Compound; Symmetry; System; Theory; Remark; Result; measured
AgAuS; Cmcm; -; PBEsol; -; formation energy from the elements 0.05 eV atom⁻¹; -
WCrTe4; P-6m2; -1.2% biaxial strain in the (0001) plane; rev-vdW-DF2; doubtful: the run may have ended in a false, metastable or unconverged electronic or spin state; "N(E) within ~0.2 eV of EF 0.434 states/eV per atom; spin polarization ratio near the Fermi energy 56.67 %; maximum atom-resolved spin moment 2.188 μB; ΔE vs. the undeformed cell 2.710 meV per atom"; -
TiHf2Se4Te2; P3m1; at the lattice parameters of Hf2ZrSe4Te2; r2SCAN+D3(BJ); -; theoretical band gap Eg 0.00 eV; -
Mn-Fe-Co compound MnFeCo6; P4/mmm; -; revPBE; -; theoretical band gap Eg 0.00 eV; -
Ti-Ta-W-Mo compound TiTaWMo; Cmm2; -; WC; -; V/N 16.1 Å³ per atom; -
copper scandium oxide (CuScO2); P4/mmm; -; LDA; -; "N(E) within ~0.2 eV of EF 0.278 states/eV per atom; ⟨vF⟩ 5.501 10⁵ m/s"; -
zinc-blende GaN; F-43m; -1.2% biaxial strain in the (110) plane; PBEsol; -; "ΔE vs. the undeformed cell 4.318 meV per atom; mean in-plane stress (negative in compression) -4.998 GPa"; -
VNbS4 (vanadium niobium sulfide); -; two-dimensional crystal; LDA; -; E_vac − EF 6.24 eV; -
ordered Zr0.75Hf0.25O2; P-43m; -; GW (G0W0 from PBEsol); -; theoretical band gap Eg 5.70 eV; -
Sn2GeSiO8; Cmmm; -; GW (G0W0 from PBE); -; theoretical band gap Eg 3.21 eV; -
ordered Cd0.5Zn0.5S; P3m1; +2% uniaxial strain parallel to [0001]; GW (G0W0 from PBE); -; theoretical band gap Eg 2.29 eV; -
Mg-In compound MgIn; P-6m2; -; PBEsol+SOC; doubtful; ⟨vF⟩ 11.45 10⁵ m/s; -
cubic BaTiO3; Pm-3m; -1.2% uniaxial strain along [110]; TPSS; -; theoretical direct band gap 1.893 eV; unstrained BaTiO3 (Pm-3m): band gap 3.41 eV (thermal gap from high-temperature equilibrium conductivity (above 600 C), conductivity minimum vs PO2)
manganese telluride (MnTe); P6_3/mmc; (0001) biaxial strain, ε = -1%; WC; -; magnetic moment per atom 0.00 Bohr magnetons per atom; -
InGaAlP3 (indium gallium aluminum phosphide); P3m1; +2.4% [1-100]/[0001] shear strain; GW (G0W0 from LDA); -; theoretical direct band gap 1.603 eV; -
NbWSe3Te; P3m1; -; rev-vdW-DF2; -; "a-axis lattice constant 3.435 Å; c-axis lattice parameter 13.11 Å; mass per unit volume 7.947 g/cc; mean nearest-neighbour distance 2.610 Å; shortest bond length from Te to its first coordination sphere 2.733 Å; maximum first-shell bond length around tellurium 2.733 Å"; -
lithium hexafluorophosphate (LiPF6); R-3; (0001) biaxial strain, ε = +3%; PBE; -; "a-axis lattice constant 5.219 Å; c-axis lattice parameter 12.65 Å; mass per unit volume 2.536 g/cc; mean nearest-neighbour distance 1.691 Å; shortest bond length from P to its first coordination sphere 1.634 Å; maximum first-shell bond length around phosphorus 1.634 Å"; "unstrained LiPF6 (R-3): density 2.84 g/cm³; unstrained LiPF6 (rhombohedral, hexagonal axes, R-3): a = 4.932, c = 12.65 Å"
InGaN2; P3m1; -; HSE06@PBE; -; theoretical band gap Eg 1.34 eV; In0.5Ga0.5N (alloy, wurtzite, P63mc): band gap 1.75 eV (film, 295 K, optical absorption)
SrCaGa2H2F8; I4/mmm; +2% biaxial strain in the (100) plane; PBE0@PBE; -; theoretical band gap Eg 6.97 eV; -
barium sulfide (BaS); P6_3/mmc; initially wurtzite; PET-MAD-S 1.6+D3(BJ) (machine-learned potential); -; formation energy from the elements -2.39 eV atom⁻¹; BaS (Fm-3m): formation enthalpy -460 kJ/mol (298 K)
ordered Ta0.8Nb0.2N; Amm2; (001) biaxial strain, ε = -1%; PBEsol; -; "N(E) within ~0.2 eV of EF 0.046 states/eV per atom; ΔE vs. the undeformed cell 5.843 meV per atom; mean in-plane stress (negative in compression) -8.421 GPa"; -
silver copper sulfide (AgCuS); Cmcm; (001) biaxial strain, ε = -1.5%; PET-OMat-S (machine-learned potential); -; "ΔE vs. the undeformed cell 3.714 meV per atom; mean in-plane stress (negative in compression) -2.170 GPa"; -
ordered CaCd0.5Zn0.5O2; P4/mmm; -; SevenNet-0 (machine-learned potential); -; "GH 57.57 GPa; Young's modulus E in the Hill approximation 148.0 GPa; stiffness matrix element C11 183.6 GPa; stiffness matrix element C12 80.50 GPa; stiffness matrix element C13 77.07 GPa; stiffness matrix element C33 196.1 GPa"; -
NiAs-type aluminum arsenide; P6_3/mmc; -; BLYP; without LO-TO splitting; highest-frequency Γ mode without LO–TO splitting 352 cm⁻¹; AlAs (zinc blende, F-43m): highest zone-centre phonon 363 cm⁻¹ (Raman)
ordered Ga0.5Al0.5N; P3m1; -; PET-OMat-S (machine-learned potential); -; "GH 117.5 GPa; Young's modulus E in the Hill approximation 289.4 GPa; energy difference ΔE with respect to the Pmn21 phase 3.16 meV per atom; νH 0.232; HV (empirical estimate) 17.74 GPa; aggregate compressional wave velocity VP 8.523 km s⁻¹"; -
GaIn2PSb2; P3m1; at the lattice parameters of In2GaAsSb2; HSEsol; -; theoretical band gap Eg 0.00 eV; -
ordered SbGa0.75Al0.25N2; P3m1; -; LDA; -; N(E) within ~0.4 eV of EF 0.261 states/eV per atom; -
In2GaAsSb2; C2; C2 order with 56% unlike pairs; vdW-DF-cx; -; V/N 25.3 Å³ per atom; -
inverse spinel magnesium gallate; Imma; -2.4% [010] uniaxial strain, lateral dimensions fixed; r2SCAN; -; "ΔE vs. the undeformed cell 6.744 meV per atom; tension-positive uniaxial stress -9.097 GPa"; -
PbSiGe2; P-4m2; -; r2SCAN; -; formation energy from the elements 0.20 eV atom⁻¹; -
Si3Ge2Sn; P3m1; +0.5% biaxial strain in the (0001) plane; PET-MAD-S 1.6 (machine-learned potential); without LO-TO splitting; highest-frequency Γ mode without LO–TO splitting 470 cm⁻¹; -
WMoSi2C4; P3m1; P3m1 order with 10% unlike pairs; PBEsol; -; theoretical band gap Eg 0.00 eV; -